First-principles data

Task: estimate the PBE+D3(BJ) result for WMoSSe3 (space group Cm) (-2.4% biaxial strain in the (100) plane).
Answer: cell volume per atom 18.5 Å³ per atom

Q: What does SevenNet-l3i5 (machine-learned potential) give for Sn2Al5 (space group I4/mmm)?
A: The cell volume per atom is 19.9 Å³ per atom.

Task: estimate the GGA-PBEsol result for NbZrSi2O8 (space group I-4m2) (+3% biaxial strain in the (110) plane).
Answer: cell volume per atom 10.9 Å³ per atom

Task: estimate the rVV10 result for Mo3SnTe8 (space group Pm).
Answer: cell volume per atom 27.9 Å³ per atom

Task: estimate the GFN1-xTB (tight binding) result for CSi7 (space group Pmm2).
Answer: cell volume per atom 18.8 Å³ per atom

Task: estimate the MEAM (force field) result for Co3Fe2Ni3 (space group P-4m2) ((001)-plane biaxial strain: -0.5%).
Answer: cell volume per atom 11.2 Å³ per atom

Task: estimate the EAM (force field) result for Fe2Co3Cu3 (space group P4mm) (+2.4% biaxial strain in the (001) plane).
Answer: cell volume per atom 11.7 Å³ per atom

Task: estimate the PET-OMAD-S (machine-learned potential) result for Sn3Si7 (space group R3m).
Answer: cell volume per atom 24.0 Å³ per atom

Task: estimate the MACE-MPA-0 (machine-learned potential) result for FeInLa2O6 (space group R-3).
Answer: cell volume per atom 13.4 Å³ per atom

Q: What does GGA-PBEsol give for vanadium(IV) sulfide (VS2) (space group Pa-3) ((001)-plane biaxial strain: -1%)?
A: The cell volume per atom is 15.7 Å³ per atom.

Q: What does PET-OMAD-S (machine-learned potential) give for Ta2NbSi6 (space group C222) (+1.6% biaxial strain in the (001) plane)?
A: The cell volume per atom is 14.7 Å³ per atom.

Measurements on unstrained AlBO3 (R-3c) find a volume of 7.91 Å³/atom (diffraction).
Q: What does vdW-DF-C09 give for calcite-type aluminium orthoborate ((0001)-plane biaxial strain: -1.5%)?
A: The cell volume per atom is 7.8 Å³ per atom.

Task: estimate the PET-OMAD-S+D3(BJ) (machine-learned potential) result for ordered GaP0.25As0.75 (space group Pm) (under 1 GPa pressure).
Answer: cell volume per atom 21.1 Å³ per atom

When SiC (24-layer polytype, R3m) is measured, the volume is 10.37 Å³/atom (diffraction).
Q: What does GFN1-xTB (tight binding) give for carborundum (SiC) (space group P63/mmc)?
A: The cell volume per atom is 15.5 Å³ per atom.

When unstrained ZnS (P63mc) is measured, the volume is 19.81 Å³/atom (diffraction).
Q: What does rev-vdW-DF2 give for wurtzite ZnS (space group P63mc) (+1.5% uniaxial strain along [0001])?
A: The cell volume per atom is 20.2 Å³ per atom.

Task: estimate the PBE+U result for Ni6O8Sc (space group P-1).
Answer: cell volume per atom 13.4 Å³ per atom

Q: What does GGA-PBE give for AgAsBrNi (space group R3m) (under 4.5 GPa pressure)?
A: The cell volume per atom is 18.9 Å³ per atom.

Task: estimate the r²SCAN result for CsCl-type rhodium aluminide (under 12 GPa pressure).
Answer: cell volume per atom 12.6 Å³ per atom

Task: estimate the rev-vdW-DF2 result for lithium indium ditelluride (LiInTe2) (space group P-4m2).
Answer: cell volume per atom 33.3 Å³ per atom

Task: estimate the GFN1-xTB (tight binding) result for Si3GeSn2 (space group Imm2) (-1.5% uniaxial strain along [010]).
Answer: cell volume per atom 25.5 Å³ per atom

Measurements on unstrained CsCl (Pm-3m) find a volume of 34.84 Å³/atom (diffraction).
Task: estimate the GGA-PBE result for B2 caesium chloride ((111)-plane biaxial strain: -0.75%).
Answer: cell volume per atom 36.7 Å³ per atom

Task: estimate the GGA-PBE result for Mn16Si7Ta6 (space group R-3m).
Answer: cell volume per atom 12.6 Å³ per atom

Task: estimate the DFT-LDA result for SrNbO2Se (space group P4/mmm) (at 15 GPa).
Answer: cell volume per atom 15.2 Å³ per atom

As measured, CrN (Fm-3m) has a volume of 8.92 Å³/atom (diffraction).
Q: What does DFT-LDA give for chromium(III) nitride (CrN) (space group P63/mmc)?
A: The cell volume per atom is 7.6 Å³ per atom.